DFT results

With HSE06, we obtain for ordered Na0.5Li0.5I0.5Br0.5 (space group P3m1, trigonal) a volume of 34.4 Å³/atom.

Calculations on copper nickel niobium selenide (CuNiNb2Se6) (space group R3m, rhombohedral) with r²SCAN+rVV10 yield a volume of 19.6 Å³/atom.

With r²SCAN+rVV10, we obtain for Pb2(HF2)(PF6)F2 (space group P-1, triclinic) a volume of 12.8 Å³/atom.

With LDA, we obtain for Zn2GaSe3Br (space group P1, triclinic) a volume of 23.3 Å³/atom.

Calculations on intermetallic Zr2TcOs (space group Fm-3m, cubic) with r2SCAN yield a volume of 17.5 Å³/atom.

Calculations on Ta2Pt3Se8 (space group Pbam) with r2SCAN yield a volume of 23.4 Å³/atom.

With r2SCAN, we obtain for SnSi2O6 (space group C2, monoclinic) a volume of 14.0 Å³/atom.

Calculations on intermetallic LiRaPt2Al2 (space group P63/mmc, hexagonal) with r²SCAN+rVV10 yield a volume of 21.2 Å³/atom.

Calculations on La2Be2GeO7 (space group P-421m) with r2SCAN yield a volume of 12.2 Å³/atom. In the lab, La2Be2GeO7 (P-421m) shows a volume of 12.26 Å³/atom (diffraction).

With r²SCAN+D4, we obtain for lithium copper telluride (LiCuTe) (space group P4/nmm, tetragonal) a volume of 18.8 Å³/atom.

With r2SCAN, we obtain for cesium potassium tungsten oxide (CsKWO4) (space group C2/m, monoclinic) a volume of 21.0 Å³/atom.

Calculations on intermetallic Pd3AuGa4 (space group R3, rhombohedral) with PBE yield a volume of 15.8 Å³/atom.

Calculations on calcium aluminum thorium oxide (CaAl2ThO6) (space group Pmc21, orthorhombic) with r2SCAN yield a volume of 10.6 Å³/atom.

With r2SCAN, we obtain for InNbS2 (space group P-6m2) a volume of 20.8 Å³/atom.

With r²SCAN+rVV10, we obtain for BaZr2SeS3 (space group I4/mmm) a volume of 24.4 Å³/atom.

Calculations on RbLiO (space group P4/nmm) with HSE06+D3 yield a volume of 13.8 Å³/atom. Experimentally, RbLiO (Pnma) has a volume of 17.11 Å³/atom (diffraction).

With r2SCAN, we obtain for lanthanum copper phosphide (LaCu2P2) (space group P4/nmm, tetragonal) a volume of 16.8 Å³/atom.

Calculations on strontium tin fluoride (Sr2SnF6) (space group C2/m, monoclinic) with r²SCAN+rVV10 yield a volume of 16.4 Å³/atom.

Calculations on RhBO3 (space group R-3c, rhombohedral) with r²SCAN+rVV10 yield a volume of 8.9 Å³/atom.

Calculations on actinium palladium phosphide (AcPdP) (space group P63/mmc, hexagonal) with r2SCAN yield a volume of 22.8 Å³/atom.

With r²SCAN+U, we obtain for lead vanadium oxide (PbVO3) (space group P4mm, tetragonal) a volume of 13.7 Å³/atom. Measurements on PbVO3 (P4mm) find a volume of 13.53 Å³/atom (300 K, diffraction).

Calculations on intermetallic YPtGa (space group Pnma, orthorhombic) with r2SCAN yield a volume of 19.4 Å³/atom.

With rev-vdW-DF2, we obtain for germanium diiodide (GeI2) (space group R-3m, rhombohedral) a volume of 35.8 Å³/atom. In the lab, GeI2 (P-6m2) shows a volume of 32.94 Å³/atom (diffraction).

Calculations on intermetallic ThNiSn (space group F-43m, cubic) with r2SCAN yield a volume of 23.5 Å³/atom. In experiments on it, the volume is 23.31 Å³/atom (diffraction).